Calculated properties

According to B3LYP, MgTe2O5 in Pbcn has a computed minimum vertical gap between the valence and conduction bands of 3.88 eV. According to optB86b-vdW, Na2SrGeS4 in #161 has a computed minimum vertical gap between the valence and conduction bands of 2.55 eV. Measurements on Na2SrGeS4 (R3c) find a band gap of 3.8 eV (powder, optical absorption edge).